Computed values

| formula | space group | theory | remark | result | experiment |
|---|---|---|---|---|---|
| C1 Ga1 O1 Sc1 | No. 166 | LDA | - | mean atomic volume 12 Å^3/atom | - |
| zinc-blende CdSe | No. 216 | GGA-PBEsol | - | mean atomic volume 28 Å^3/atom | CdSe (P63mc): volume = 28.05 Å³/atom (diffraction) |
| Ge1 Sc1 Se3 | No. 148 | PET-OMAD-S+D3(BJ) (machine-learned potential) | - | C44 20.14 GPa; frequency of the highest optical mode at Γ in the computed cell 325.1 cm-1; VRH Poisson's ratio 0.200 | - |
| Ni2CuAl | Pmmm | PET-OMAD-S (machine-learned potential) | without LO-TO splitting | highest-frequency Γ mode without LO–TO splitting 337 cm-1 | - |